Simulation summary

compound & space group & system & measured & theory & remark & result \\
\hline
Al3NPAs & Imm2, #44 & - & - & PET-MAD-S 1.6 (machine-learned potential) & - & Debye temperature from elastic constants 551.5 K \\
Pb5Se3Te2 & R3m, #160 & - & - & r²SCAN & - & density 6.179 g/cm3; mean nearest-neighbor separation 2.920 angstrom; unit-cell parameter a 4.279 angstrom; lattice parameter c 77.68 angstrom; mean distance d_avg of the 4 nearest atoms from the Pb site 3.097 angstrom \\
BaGeF6 & Fm-3m, #225 & with the lattice vectors of BaSnF6 & - & SCAN+rVV10 & - & calculated minimum direct band gap 6.688 eV \\
YZnPO & R-3m & - & - & HSE & - & calculated band gap 2.06 eV \\
TaCo2In & Fm-3m, #225 & with the lattice vectors of TaRu2In & - & GGA-PBEsol & - & calculated band gap 0.00 eV \\
Cu2PdZn4 & I4/mmm, #139 & - & - & HSE & - & calculated band gap 0.00 eV \\
CsInTe2 & I-4m2, #119 & - & - & SCAN & doubtful: it includes the strain energy of another functional's geometry & formation enthalpy -0.82 eV per atom \\
Pb4CdSTe4 & R-3m, #166 & +1% [1-100] uniaxial strain & - & GGA-PBEsol & - & volume per atom 30.5 A^3/atom \\
In3GaSb2As2 & Cm & - & - & r²SCAN & - & volume per atom 30.1 A^3/atom \\
CsGaH4 & F-43m, #216 & - & - & GGA-PBEsol & - & calculated minimum direct band gap 4.560 eV \\
Na2AuCoO4 & Cm, #8 & (100) in-plane biaxial strain of -0.75% & - & r²SCAN & - & volume per atom 13.6 A^3/atom \\
TaO & P4/nmm, #129 & - & TaO (Fm-3m): volume = 10.50 Å³/atom (diffraction) & GGA-PBEsol & - & volume per atom 11.3 A^3/atom \\
TaRhPt2 & P4/mmm, #123 & - & - & r2SCAN+rVV10+SOC & - & volume per atom 15.0 A^3/atom \\
Rb2SrSnTe4 & I-42m, #121 & - & - & r²SCAN & - & lowest zone-center optical phonon frequency (negative if imaginary) 46.75 cm⁻¹ \\
Cd2SnS2Te & P3m1, #156 & with the lattice vectors of Pb2SnS2Te & - & PET-MAD-S 1.6 (machine-learned potential) & without LO-TO splitting & highest Γ-point phonon frequency 242 cm⁻¹ \\
Sr3Ga2SnPb & Imm2, #44 & - & - & LDA & - & volume per atom 29.3 A^3/atom \\
Na2YAuI5Br & P1, #1 & - & - & r2SCAN+D3(BJ)-ATM & - & volume per atom 36.3 A^3/atom \\
delafossite PtCoO2 & - & (0001) in-plane biaxial strain of +2.4% & - & PET-MAD-S 1.6 (machine-learned potential) & - & lowest zone-center optical phonon frequency (negative if imaginary) 151.6 cm⁻¹ \\
MgCdHgS3 & Cm, #8 & - & - & LDA & - & calculated minimum direct band gap 0.927 eV \\
Hf4Ir4BiSb3 & P-43m, #215 & - & - & r2SCAN-L & - & calculated band gap 0.65 eV \\
CaPdRuSiGe & C2221, #20 & - & - & r²SCAN & - & formation enthalpy -0.75 eV per atom \\
SrRh4P3 & P4/mmm & - & - & r2SCAN+SOC & - & average DOS within approximately ±0.2 eV of the Fermi level 0.324 states/eV per atom \\
V6MoRh & Cmmm, #65 & - & - & LDA & - & formation enthalpy -0.21 eV per atom \\
GaAl2P3 & I-4m2, #119 & - & - & GGA-PBEsol & - & volume per atom 20.3 A^3/atom \\
Cu2SnBr6 & R-3, #148 & at 4 GPa & - & PET-MAD-S 1.6+D3(BJ) (machine-learned potential) & without LO-TO splitting & highest Γ-point phonon frequency 226 cm⁻¹ \\
Ga4CN2O & I-42m, #121 & - & - & r²SCAN & - & density 5.917 g/cm3; mean nearest-neighbor separation 1.952 angstrom; unit-cell parameter a 4.521 angstrom; lattice parameter c 9.198 angstrom; mean distance d_avg of the 4 nearest atoms from the Ga site 1.970 angstrom \\
KLiTl2O2 & Cm, #8 & - & - & MACE-MPA-0 (machine-learned potential) & - & volume per atom 22.0 A^3/atom \\
TaW & Cmme & - & - & PET-OMat-S (machine-learned potential) & - & volume per atom 17.1 A^3/atom \\
InAl5As3Sb3 & P3m1, #156 & - & - & SevenNet-l3i5 (machine-learned potential) & without LO-TO splitting & highest Γ-point phonon frequency 346 cm⁻¹ \\
Cs2KCo3Se6 & C2/m, #12 & - & - & r²SCAN & - & formation enthalpy -0.63 eV per atom \\
AuInAg2 & P4mm, #99 & - & - & HSE & doubtful & mean Fermi velocity ⟨v_F⟩ 12.69 10⁵ m/s \\
Cs2AgI & R3m, #160 & - & - & WC & doubtful: it includes the strain energy of another functional's geometry & formation enthalpy -0.68 eV per atom \\